1. Ba2LaMn2O7 (I4/mmm): PBE+U lattice constant a 3.991 Å, lattice constant c 20.89 Å
2. Nb2CrSi6 (C222): r2SCAN+rVV10 density of states within about 0.2 eV of the Fermi level 0.387 states/eV per atom
3. TaMo (Cmmm): PET-OMat-S (machine-learned potential) lowest optical phonon at the zone centre (negative if imaginary) 159.8 cm⁻¹
4. BaAlBO3F2 (P-62c), ε_[0001] = -0.75%, uniaxial: HSE06@PBE calculated band gap 8.35 eV; vs experiment: unstrained BaAlBO3F2 (P-62c): optical gap 7.52 eV (UV absorption edge)
5. cubic perovskite SrWO3, with the lattice vectors of BaWO3: GGA-PBEsol Poisson's ratio (Hill average) 0.319, longitudinal speed of sound in a polycrystal 5.812 km/s, transverse speed of sound in a polycrystal 2.997 km/s, elastic Debye temperature 424.6 K
6. zinc-blende SiGe (F-43m): GGA-PBEsol volume 21.4 Å³ per atom
7. LaLuO3 (P21/m), +2% biaxial strain in the (001) plane: HSE06@PBE calculated band gap 6.01 eV; vs experiment: LaLuO3 (Pnma): optical gap 5.6 eV (at an unstated temperature, on a single crystal)
8. YAlO3 (R-3c): optB88-vdW volume 10.2 Å³ per atom; vs experiment: YAlO3 (P63/mmc): volume 12.34 Å³/atom (diffraction)
9. In2AsN (P-4m2), -2% (001) biaxial strain: vdW-DF mean Fermi velocity 3.051 10⁵ m/s, energy relative to the unstrained cell 4.936 meV/atom, mean in-plane stress, positive in tension -1.644 GPa
10. Hf2ZrSiO8 (Pmm2): GGA-PBE hole mass (harmonic mean over directions) 1.485 m_e
11. VReS2Te2 (P-6m2), with the lattice vectors of MoReS2Te2: vdW-DF-C09 magnetic moment 0.11 μB per atom
12. Te-I, ε_[1-100] = +1%, uniaxial: PBE+D3(BJ) lattice constant a 4.340 Å, lattice constant c 5.957 Å, density 6.583 g/cm³, mean distance to the nearest neighbour 2.914 Å, shortest distance from Te to its first shell of neighbours 2.913 Å, longest distance from Te to its first shell of neighbours 2.916 Å; vs experiment: unstrained Te (hexagonal chains, P3121): density 6.25 g/cm³ (298 K); unstrained Te (hexagonal, P3121): a = 4.457, c = 5.927 Å
13. Pb3O2S (P-3m1): r²SCAN (remark: doubtful: it includes the strain energy of another functional's geometry) formation energy -0.93 eV per atom
14. CuPt-ordered Ga0.5Al0.5As, ε_[0001] = +0.75%, uniaxial: GGA-PBEsol lattice constant a 4.017 Å, lattice constant c 19.84 Å, density 4.430 g/cm³, mean distance to the nearest neighbour 2.464 Å, shortest distance from As to its first shell of neighbours 2.461 Å, longest distance from As to its first shell of neighbours 2.476 Å
15. Ta2Cr3NbC6 (Pmmm), -0.75% uniaxial strain along [010]: GGA-PBEsol volume 10.0 Å³ per atom
16. InAlGa2O6 (Cm), +3.6% uniaxial strain along [100], other dimensions held: r2SCAN0 calculated smallest direct gap 4.775 eV